Computed values

- BaMnIrAs2 (space group I-4m2, no. 119): r²SCAN (remark: not the ground state) volume 21.7 Å³ per atom
- orthorhombic PtSi (space group Pnma, no. 62): r2SCAN+rVV10+SOC volume 14.9 Å³ per atom [experiment: volume = 14.79 Å³/atom (diffraction)]
- rhombohedral KO3I: r²SCAN volume 17.6 Å³ per atom [experiment: KO3I (P1): volume = 17.76 Å³/atom (diffraction)]
- TaW5Au2 (space group P-4m2, no. 115): r²SCAN volume 16.3 Å³ per atom